Simulation summary

DFT-PBE run on In4P3N (P-43m), +1.6% biaxial strain in the (001) plane finished: energy relative to the unstrained cell = 3.228 meV/atom, mean in-plane stress, positive in tension = 1.411 GPa
rev-vdW-DF2 run on MoSe4V (P-6m2) finished: largest spin moment on one atom = 0.763 μB
PET-OMAD-S (machine-learned potential) run on monoclinic HfO2 (P21/c), +2% uniaxial strain along [010] finished: volume = 11.3 Å³ per atom [observed: unstrained HfO2 (P21/c): volume = 11.53 Å³/atom (diffraction)]
SCAN run on AgCoCuSn (F-43m), under 10 GPa pressure finished: density of states within about 0.2 eV of the Fermi level = 0.248 states/eV per atom, mean Fermi velocity = 9.010 10⁵ m/s
GW (G₀W₀@PBE) run on B1 zinc(II) oxide finished: computed band gap = 2.32 eV [observed: ZnO (phase not stated): band gap = 3.37 eV (direct, bulk, approximate)]
DFT-PBEsol run on C2GeSi3 (I-4m2) finished: computed band gap = 0.00 eV
r2SCAN+D3(BJ) run on 2H-SnS2 (P-3m1), +1% biaxial strain in the (0001) plane finished: volume = 23.2 Å³ per atom
r2SCAN+rVV10 run on Ta2NbCN2 (Pm) finished: computed band gap = 0.00 eV
DFT-PBE run on tungsten telluride, 2D sheet finished: work function = 4.39 eV
DFT-r2SCAN run on GeO8SiSn2 (Pmmm) finished: density = 6.216 g/cm³, mean distance to the nearest neighbour = 1.876 Å, lattice constant a = 5.993 Å, lattice constant b = 6.404 Å, lattice constant c = 6.489 Å
PET-OMat-S (machine-learned potential) run on CoGe4Ni (R-3m) finished: bulk modulus = 123 GPa
DFT-PBEsol run on HfO8Si3 (C2), using the GeSi3O8 cell parameters finished: mean electron mass = 0.55 electron masses
DFT-PBEsol run on α-cobalt(II) sulfate, NM calculation finished: computed band gap = 0.00 eV
PBEsol+D3 run on GaIn5SSe5 (P3m1) (remark: doubtful: the gap is so narrow that the bands may be inverted) finished: hole mass (harmonic mean over directions) = 0.101 m_e
DFT-PBEsol run on Ga2LuAlO6 (R3) finished: mean electron mass = 0.31 electron masses
AM05 run on BiS6Sb3, 2D sheet finished: electron affinity = 5.05 eV